How well do first-principles methods describe C2H5ClN4 (P21/c)?

### Volume
| source | value | notes |
|---|---|---|
| r2SCAN+rVV10 | 10.6 Å³/atom | calculated |
| expt. | 11.48 Å³/atom | 293 K, diffraction |
| expt. | 11.15 Å³/atom | 293 K, diffraction |